Computed values

Crystal & Space group & Case & lab value & Functional & Remark & Result \\
\hline
Bi3SbS6 & - & nanosheet & - & PBE0@PBE & - & computed minimum direct band gap 2.336 eV \\
NiAg & P-6m2 & - & - & MACE-MPA-0 (machine-learned potential) & - & frequency of the lowest Γ-point optical mode (negative values denote imaginary frequencies) 92.08 1/cm \\
InRhLi2 & F-43m, No. 216 & pressure: 5 GPa & - & PBE & - & D(E) averaged from about 0.2 eV below to about 0.2 eV above E_F 0.353 states/eV per atom; Fermi velocity averaged over the Fermi surface 7.568 10⁵ m/s \\
LiCuS2 & Pnnm & -4.5% biaxial strain in the (010) plane & - & vdW-DF2 & - & computed bandgap 0.5 eV \\
cassiterite (SnO2) & - & - & band gap = 3.5 eV (approximate) & HSE06 & - & computed minimum direct band gap 2.374 eV \\
Nb2AsP & Imm2, No. 44 & [100] axis strained uniaxially by -0.5% & - & PBE & without LO-TO splitting & highest optical phonon frequency at Γ 368 1/cm \\
Zr2N2S & P63/mmc & +0.75% shear strain between [1-100] and [11-20] & - & LDA & - & computed minimum direct band gap 1.563 eV \\
beta-brass (ZnCu) & Pm-3m, No. 221 & - & bulk modulus = 116.2 GPa (from measured elastic constants) & RPBE & - & incompressibility 101 GPa \\